Calculated properties

- calomel (mercurous chloride): r²SCAN+rVV10 theoretical band gap 2.67 eV; vs experiment: band gap = 3.5 eV
- Ba<sub>3</sub>PtIn<sub>3</sub>Sn<sub>2</sub> (P-62m): DFT-r2SCAN volume 31.0 Å³/atom
- MgZrN<sub>2</sub> (Pnma): DFT-r2SCAN electrons per atom (filled shells, Zr 4d) 2.1, band centre from the valence band top (filled shells, Zr 4d) -3.02 eV, electrons per atom (filled shells, N 2p) 4.5, band centre from the valence band top (filled shells, N 2p) -2.41 eV
- Y<sub>3</sub>GaS<sub>2</sub> (Immm): DFT-r2SCAN volume 22.7 Å³/atom
- dicalcium magnesium disilicate (P2<sub>1</sub>/c): r²SCAN shifted to the HSE06 gap refractive index at 589 nm (nearly perpendicular to the bc plane) 1.66, refractive index at 589 nm (along b) 1.67, refractive index at 589 nm (at 3° from c) 1.67; vs experiment: Ca2MgSi2O7 (åkermanite, P-421m): refractive index = 1.632 (single crystal, at 589 nm, in the basal plane, synthetic)
- Li<sub>4</sub>RhOsO<sub>6</sub> (C2): DFT-r2SCAN mean spins with what they induce (Os) 3 μB
- Ni5Pd6Cu (Immm): DFT-r2SCAN field gradient Vzz (Cu) -0.65 ×10²¹ V/m², field gradient's asymmetry (Cu) 0.07, quadrupole coupling size (Cu) 3.48 MHz, highest NQR line (Cu) 1.74 MHz
- Yb2Te5O13 (P-1): r²SCAN+rVV10 volume 14.8 Å³/atom; vs experiment: volume = 15.00 Å³/atom (diffraction)
- KCuPdO<sub>2</sub> (Imma): DFT-r2SCAN hole mass (along b) 0.68 m_e, hole mass (along c) 2.8 m_e, hole mass (along a) 3.6 m_e
- Fr<sub>2</sub>Al<sub>2</sub>Sb<sub>2</sub>O<sub>7</sub> (P-3m1), 121Sb nuclear gamma resonance (NGR) spectrum: DFT-r2SCAN isomer shift against InSb (Sb) -1.18 mm/s, quadrupole coupling (Sb) 14.14 mm/s, field gradient Vzz (Sb) -32.2 ×10²¹ V/m², field gradient's asymmetry (Sb) 0.00
- 2H-barium cobaltite (P6<sub>3</sub>/mmc): r²SCAN+U gap slope with pressure -31.5 meV/GPa, theoretical gap slope with log volume 2.99 eV, theoretical least direct gap slope with log volume 0.76 eV, log moment slope with log volume 0.96, hydrostatic bulk modulus 94.9 GPa
- BaGaAl (P-6m2): DFT-r2SCAN site moments (Ga) -0.07 μB, site moments (Al) 0.07 μB